Computed values

Formula	Symmetry	Case	Functional	Remark	Cell volume per atom [A^3/atom]	measured
Pb2BiVO6	P4/mmm	at 3 GPa	PBEsol	not the ground state	13.7	Pb2BiVO6 (Pc) at ambient pressure: volume 16.36 Å³/atom (diffraction)